Calculated properties

vdW-DF2 predicts that CsOH (Cmc21) has an enthalpy of formation of -1.43 eV atom⁻¹. When CsOH (Cmcm) is measured, the formation enthalpy is -406.7 kJ/mol (298 K).
BEEF-vdW predicts that monazite lanthanum(III) phosphate has an enthalpy of formation of -3.05 eV atom⁻¹. Experiment gives LaPO4 (P21/c) a formation enthalpy of -1994 kJ/mol, or -3.445 eV/atom (powder, 298 K, oxide melt solution calorimetry).
RPBE gives IrSb3 (Im-3) a compressional wave velocity vp of 4.38 km/s, a transverse sound velocity of 2.56 km/s and a ΘD of 284 K. Experiment gives it a longitudinal speed of sound of 4675 m/s (skutterudite, 298 K, ultrasonic), a transverse speed of sound of 2717 m/s (skutterudite, 298 K, ultrasonic) and a Debye temperature of 303 K (skutterudite).
PBE gives tetragonal bismuthyl iodide (remark: without LO-TO splitting) a highest-frequency Γ mode without LO–TO splitting of 436 cm-1.
r2SCAN gives GaNb₄S₈ (F4̄3m) a cell volume per atom of 19.4 Å^3/atom. Measurements on GaNb4S8 (F-43m) find a volume of 19.14 Å³/atom (293 K, diffraction).
r2SCAN gives Fe2P-type dipalladium silicide a cell volume per atom of 14.1 Å^3/atom. Measurements on Pd2Si (P-62m) find a volume of 13.94 Å³/atom (diffraction).
optB88-vdW predicts that half-Heusler CoSbZr (F4̄3m) has a bulk elastic modulus of 137 GPa. As measured, it has a bulk modulus of 135 GPa.
r2SCAN+D3 predicts that delafossite CuLaO₂ (remark: without LO-TO splitting) has a highest-frequency Γ mode without LO–TO splitting of 658 cm-1. Experimentally, it has a highest zone-centre phonon of 652 cm⁻¹ (3-layer polytype, powder, Raman).
BEEF-vdW predicts that cubic RbBH4 (F-43m) has a lattice constant a of 7.131 Å.
RPA gives Pt₃Ta (P2₁/m) (single point on the r2SCAN geometry) an enthalpy of formation of -0.76 eV atom⁻¹.
LDA predicts that InRbS₂ (C2/c) has a lattice constant a of 10.899 Å, a b of 10.899 Å, a cell length c of 15.265 Å and a beta of 100.17 deg. Experiment gives it a = 11.065, b = 11.064, c = 15.58 Å (single crystal, 153 K, single-crystal X-ray diffraction, on the paper's own axes).
LDA predicts that CeRhAs (Pnma) has an isotropic modulus of rigidity of 36.7 GPa, a Young's modulus (isotropic average) of 99.1 GPa, an isotropic Poisson ratio ν of 0.350, an elastic constant C11 of 88.7 GPa, an elastic constant C12 of 77.7 GPa and an elastic constant C13 of 107 GPa.
PBE0 gives antifluorite diberyllium boride a lattice constant a of 4.558 Å. In the lab, Be2B (Fm-3m) shows a = 4.67 Å (cubic).
PET-OMat (a learned potential that was trained on PBE), at its own relaxed structure and not DFT's predicts that copper(II) aluminate spinel has a cell volume per atom of 9.7 Å^3/atom. When it is measured, the volume is 9.33 Å³/atom (diffraction).
HSEsol gives ytterbium(III) phosphate (I4₁/amd) a calculated Eg (direct) of 4.71 eV.
B3LYP predicts that CaAl4O7 (C2/c) has a calculated Eg (direct) of 6.09 eV.